DFT results

At the revPBE+D3(BJ) level, As₂Ga₅InP₄ (No. 8) shows a harmonic average of the effective mass of holes over crystal directions of 0.188 mₑ.

At the HSE06 level, rubidium fluoride (No. 225) (under uniaxial strain of +2% in the [110] direction) shows a theoretical E_g^dir of 8.257 eV. In experiments on unstrained RbF (Fm-3m), the band gap is 10.4 eV.

According to PBEsol+U, CdMg₃O₆Zn₂ (No. 157) has a C33 of 164.1 GPa, a C44 of 39.39 GPa, a Poisson's ratio (Hill) of 0.360, a longitudinal sound velocity v_l (polycrystalline) of 6.206 km s⁻¹, a transverse wave speed c_T in a polycrystalline solid of 2.902 km s⁻¹ and a Debye temperature derived from elastic moduli of 419.1 K.

According to PBE+D3, AlIn₂Sb₃ (No. 44) has a V/N of 34 Å³/atom.

According to LDA, Al₂InP₃ (No. 156) (under uniaxial strain of +1% in the [11̄00] direction) has a theoretical E_g^dir of 1.895 eV.

According to r2SCAN, Cu₂GaInO₄ (No. 12) (uniaxially strained by +2% along [001], zero transverse strain) has a mean nearest-neighbor separation of 1.904 angstrom, a minimum distance from Ga to its nearest neighbors of 2.003 angstrom and a longest Ga bond length in the first coordination shell of 2.040 angstrom.

According to PBE, Co₁₂NbTa₂W (No. 139) (under biaxial strain of +0.8% in the (001) plane) has a DOS within ~0.4 eV of E_F of 0.990 states/eV per atom.

At the PBE level, Bi₃Mn₂Rh₂Sb (No. 6) shows a V/N of 22 Å³/atom.

At the PET-OMat-S (machine-learned potential) level, WZ indium monoarsenide (under biaxial strain of -1% in the (112̄0) plane) shows a lowest q = 0 optical phonon frequency ν_opt (minus sign if imaginary) of 38.93 cm^-1.

At the LDA level, Co₅Cu (No. 189) (under uniaxial strain of +3.6% in the [11̄00] direction) shows a theoretical energy gap of 0.0 eV.

According to PBE+U, NNaNiO₄ (No. 62) has a largest on-site spin moment of 1.770 Bohr magnetons.

According to rev-vdW-DF2, FeZnTe2 (P-4m2) (+2.4% biaxial strain in the (001) plane) has a net spin moment of 0.0 μB/atom.

According to r²SCAN+rVV10, ZrPdS4 (P2/m) (+2.4% biaxial strain in the (100) plane) has a theoretical E_g^dir of 0.802 eV.

At the GW (G0W0 from PBE) level, ditantalum pentoxide (No. 65) (relaxed from Cmmm) shows a theoretical E_g^dir of 4.097 eV. When Ta2O5 (Amm2) is measured, the band gap is 4.0 eV (powder, diffuse reflectance).

At the PBEsol level, FeMnNi₆ (No. 123) (remark: doubtful: it includes the strain energy of another functional's geometry) shows a ΔE_f of -0.1 eV per atom.

According to PBEsol, tungsten digermanide (No. 139) (under +3% shear between [100] and [001]) has a DOS within ~0.2 eV of E_F of 0.281 states/eV per atom, a mean magnitude of the group velocity on the Fermi surface of 4.748 10⁵ m/s, an energy relative to the unstrained structure of 6.281 meV/atom and a shear component of the stress tensor of 4.585 GPa.

According to SCAN, mercury(II) sulfide (No. 186) (remark: doubtful: it includes the strain energy of another functional's geometry) has a ΔE_f of -0.2 eV per atom. Experimentally, HgS (α (cinnabar), P3121) has a formation enthalpy of -58.2 kJ/mol (298 K).

At the PET-OMat-S (machine-learned potential) level, NiScZn (No. 63) (remark: without LO-TO splitting) shows a top zone-centre optical mode of 239 cm^-1.

According to WC, AlCu₄In₃O₈ (No. 10) (under 2 GPa) has a theoretical energy gap of 0.6 eV.

According to PBEsol, strontium hafnium oxide (No. 221) (under 20 GPa) has an a of 3.971 angstrom, a density of 8.329 g/cc, a mean nearest-neighbor separation of 2.150 angstrom and an average distance from the Hf site to its 6 nearest neighbors of 1.986 angstrom. In experiments on SrHfO3 (orthorhombic perovskite, Pnma) at ambient pressure, the density is 7.6 g/cm³. In experiments on SrHfO3 (perovskite, Pm-3m) at ambient pressure, a = 4.08 Å (cubic perovskite cell).

According to MACE-MPA-0+D3(BJ) (machine-learned potential), Al₂CaO₆Zr (No. 123) has a compression modulus of 200 GPa.

At the PET-OMAD-S (machine-learned potential) level, a sheet of CdI2 shows a mean 2D Young's modulus of 21.42 N/m.

At the rVV10 level, CdSnSe2 (P4mm) shows a ΔE_f of -0.3 eV per atom.

According to MACE-MPA-0+D3(BJ) (machine-learned potential), CdO₆Sn₂Zn (No. 146) (under biaxial strain of +1% in the (101̄0) plane) has a V/N of 13 Å³/atom.

According to PET-OMAD-S (machine-learned potential), Pt₂SiSn (No. 26) has a V/N of 17 Å³/atom.

According to LDA, BInP₂ (No. 160) (under biaxial strain of -2.4% in the (0001) plane) has a V/N of 17 Å³/atom.

According to WC, indium(II) sulfide (No. 140) has a V/N of 24 Å³/atom. Experimentally, InS (Pnnm) has a volume of 23.29 Å³/atom (diffraction).

According to PBE+D3(BJ), Se₅Ta₂Te₃W₂ (No. 156) (under biaxial strain of -1.5% in the (0001) plane) has an energy relative to the unstrained structure of 3.557 meV/atom and a mean in-plane normal stress in the tension-positive convention of -1.981 GPa.

According to PET-OMat-S (machine-learned potential), Co₂MoTa (No. 65) has a lowest q = 0 optical phonon frequency ν_opt (minus sign if imaginary) of 64.62 cm^-1.

At the MACE-MPA-0 (machine-learned potential) level, CaO₆PbSn₂ (No. 123) shows a polycrystalline shear modulus in the Voigt-Reuss-Hill approximation of 80.96 GPa, a Hill-averaged Young's modulus of 205.6 GPa, a C11 of 274.9 GPa, a C12 of 86.95 GPa, a C13 of 84.75 GPa and a C33 of 275.5 GPa.

According to r2SCAN, NbWAs2P2 (Cm) (+3% uniaxial strain along [001], other dimensions held) has a mean nearest-neighbor separation of 2.538 angstrom, a minimum distance from Nb to its nearest neighbors of 2.618 angstrom and a longest Nb bond length in the first coordination shell of 3.325 angstrom.

At the LDA level, a two-dimensional (2D) nanosheet of BiSbSnTe₄ shows a lowest q = 0 optical phonon frequency ν_opt (minus sign if imaginary) of 31.09 cm^-1.